DFT results

At the LAK level, Mg1 P2 Zn2 (P3̄m1) shows a net magnetization of 0.00 μB/atom.
Experimentally, MnP2O6 (C2/c) has a volume of 12.59 Å³/atom (diffraction). At the r2SCAN, at 300 K with vibrations level, MnP₂O₆ (manganese(II) metaphosphate) (I4̄2m) shows a vibrationally corrected r²SCAN volume at 300 K of 20.37 Å^3/atom.